1. LuBiO4 (space group P21/c): r²SCAN-L (remark: doubtful) harmonic mean of the directional hole effective masses 3.460 m0
2. LaYO3 (space group Pm-3m): RS-DDH (remark: doubtful: the result may have an error that comes from the set-up or the analysis) strong-absorption edge at α = 10 × 10⁴ cm⁻¹ 4.187 eV, R(589 nm) 13.78 %, index of refraction n for 589 nm light 2.181, Im(ñ) at 589 nm 0.000, index of refraction n for 193 nm light 2.486, Im(ñ) at 193 nm 1.468
3. chalcopyrite zinc tin arsenide: DFT-HSE06 theoretical band gap Eg 0.7 eV [experiment: band gap = 0.7 eV]
4. CdZn4S2Se3 (space group R3m), (0001) biaxial strain, ε = -2.4%: DFT-PBEsol theoretical minimum direct band gap 1.140 eV
5. lead zinc tungstate (space group I4/m), under 12 GPa pressure: DFT-HSE06 (V − V0)/V0 -6.536 %
6. Y3CuAg2Mg3 (space group P-62m): DFT-r2SCAN ΔHf -0.3 eV per atom
7. Sc2Sb2Se3Te3 (space group Pm), under 2 GPa pressure: r²SCAN+D3(BJ) theoretical minimum direct band gap 0.484 eV
8. lanthanum arsenate (space group I41/amd), (001) biaxial strain, ε = -3%: DFT-HSE06 theoretical band gap Eg 6.1 eV
9. Mo2Cr3C2 (space group C2/m), uniaxial [100] strain of +1.2%: DFT-PBEsol (remark: doubtful: the average over energy may be far from the value at the Fermi level itself, and can even change the other way) density of states N(E) averaged over approximately EF ± 0.2 eV 0.662 states/eV per atom
10. Y2ScGaN4 (space group Fmmm): DFT-HSE06 ΔHf -1.4 eV per atom
11. PbHgSSe (space group P3m1): PET-OMat-S (machine-learned potential) (remark: without LO-TO splitting) ω_max(Γ) 170 1/cm
12. SnPt2S2Se4 (space group P3m1): SOGGA11 (remark: doubtful: so small a gap may close between the k-points) theoretical band gap Eg 0.0 eV
13. ZrNiGa (space group P-62m), keeping the TiNiGa lattice: optB88-vdW density of states N(E) averaged over approximately EF ± 0.2 eV 0.538 states/eV per atom
14. cadmium metavanadate (space group Amm2): DFT-HSE06 volume 17 Å3/atom [experiment: CdV2O6 (C2/m): volume = 12.01 Å³/atom (diffraction)]
15. AsFCl2 (space group Cm): HSE06+D3(BJ) theoretical band gap Eg 4.7 eV
16. LaYAl2O6 (space group Imm2): DFT-PBEsol (remark: doubtful) harmonic mean of the directional hole effective masses 1.021 m0